Computed values

TiMoSi2 (space group Pmm2) by rSCAN → electronic DOS in a window of about ±0.2 eV centered on the Fermi energy 0.424 states/eV per atom, Fermi-surface average of vF 5.496 10⁵ m/s
Fe5Ni (space group R-3m), -0.8% (11-20) biaxial strain by DFT-PBE → electronic DOS in a window of about ±0.2 eV centered on the Fermi energy 0.957 states/eV per atom, spin polarization near EF -51.94 %, maximum atom-resolved spin moment 2.809 μ_B, E_strain 0.658 meV per atom, direction-averaged in-plane stress σip (positive for tension) -0.850 GPa
CoB (space group Pnma) by DFT (LDA) (remark: doubtful) → electronic DOS in a window of about ±0.2 eV centered on the Fermi energy 0.170 states/eV per atom
NaPb (space group Pm-3m) by DFT-PBEsol → electronic DOS in a window of about ±0.2 eV centered on the Fermi energy 0.422 states/eV per atom, Fermi-surface average of vF 11.85 10⁵ m/s, total-energy difference E − E_P4/mmm 19.45 meV per atom
SnMoO4 (space group Cmmm) by DFT-PBE → electronic DOS in a window of about ±0.2 eV centered on the Fermi energy 0.317 states/eV per atom, spin polarization near EF 88.04 %, maximum atom-resolved spin moment 1.679 μ_B
Co (space group Im-3m) by DFT-r2SCAN → electronic DOS in a window of about ±0.2 eV centered on the Fermi energy 0.904 states/eV per atom, Fermi-surface average of vF 5.069 10⁵ m/s, spin polarization near EF -73.07 %, maximum atom-resolved spin moment 2.106 μ_B [measured: Co (Im-3m): ordered moment 1.7 μB (film, for Co)]
Hf2P (space group P-62m), -3% (0001) biaxial strain by DFT-r2SCAN (remark: doubtful) → electronic DOS in a window of about ±0.2 eV centered on the Fermi energy 0.427 states/eV per atom
NiIn2 (space group I4/mmm) by DFT-PBEsol → electronic DOS in a window of about ±0.2 eV centered on the Fermi energy 0.580 states/eV per atom